Calculated properties

crystal; space group; case; method; remark; volume [Å^3/atom]; experiment
Cr3Si-type Nb₃Sb; -; biaxial ε∥ = +1.6%, (001) plane; SevenNet-l3i5 (machine-learned potential); -; 19.1; unstrained Nb3Sb (Pm-3n): volume = 18.24 Å³/atom (diffraction)
trigonal Al₅InN₃As₃; P3m1; 2 GPa; PBE+D3(BJ); -; 15.9; -
trigonal Mo₂NbS₃Se₃; P3m1; -; optB88-vdW; -; 20.2; -
Cd2SnO4; Pbam; -; DFT-PBE; -; 13.3; volume = 12.51 Å³/atom (diffraction)
tetragonal SnGe₂Te₃; I4/mmm; 6 GPa; PET-OMat-S (machine-learned potential); -; 26.0; -
clinocervantite (antimony tetroxide); -; under uniaxial strain of -0.8% in the [001] direction; PBEsol+D3(BJ); -; 12.5; unstrained SbO2 (C2/c): volume = 12.66 Å³/atom (diffraction)
tetragonal InSc₂YN₄; I4̄m2; -; PET-OMAD-S (machine-learned potential); -; 12.3; -
hexagonal CdS (cadmium sulfide); P6₃/mmc; -; PET-OMat-S (machine-learned potential); -; 21.2; CdS (F-43m): volume = 24.81 Å³/atom (diffraction)
trigonal TiC (titanium carbide); P3m1; -; GFN1-xTB (tight binding); -; 10.7; TiC (Fm-3m): volume = 10.13 Å³/atom (diffraction)
WMo3Se8; Pmm2; +1.5% uniaxial strain along [100]; GFN1-xTB (tight binding); doubtful: it relaxed to a cell whose proportions differ from the given one's by over 8%; 20.0; -
tetragonal MoWPb₂O₈; I4̄; biaxial ε∥ = +1.5%, (100) plane; PET-OMat-S (machine-learned potential); -; 15.8; -
rutile magnesium fluoride; P4₂/mnm; under uniaxial strain of -4.5% in the [100] direction; SevenNet-0 (machine-learned potential); -; 11.1; unstrained MgF2 (P42/mnm): volume = 10.87 Å³/atom (diffraction)
hexagonal VNdGe₃; P6₃/mmc; -; DFT-PBE; -; 19.1; -
monoclinic ZrHfGe₂O₈; P2; biaxial ε∥ = +0.5%, (100) plane; DFT-PBE; -; 12.9; -
rhombohedral NaBiTi₂O₆ (sodium bismuth titanate); R3; -; DFT-r2SCAN; -; 11.7; -
trigonal ZrSiC₂; P3m1; -; DFT-PBEsol; -; 13.1; -
cubic lead titanate; -; -; optB88-vdW; -; 12.6; PbTiO3 (P4mm): volume = 12.66 Å³/atom (90 K, diffraction)
monoclinic Al₂GaScN₄; Cm; biaxial ε∥ = +0.8%, (010) plane; DFT-PBEsol; -; 11.8; -
trigonal Mo₄S₄Se₃Te; P3m1; biaxial ε∥ = +2.25%, (0001) plane; PBE+D3(BJ); -; 19.6; -
IrPtGe2; Pmn21; at 9 GPa; DFT-r2SCAN; -; 15.2; -
monoclinic CoFe₂MnB₂; Cm; -; DFT-PBE; -; 8.8; -
rhombohedral V₃TiO₆; R3; biaxial ε∥ = +0.5%, (0001) plane; DFT-PBEsol; -; 9.7; -
rhombohedral Cu₅Ni; R3̄m; -; DFT-PBE; -; 14.2; -
tetragonal MnTiBa₂O₆; P4/mmm; -; DFT-PBE; not the ground state; 12.7; -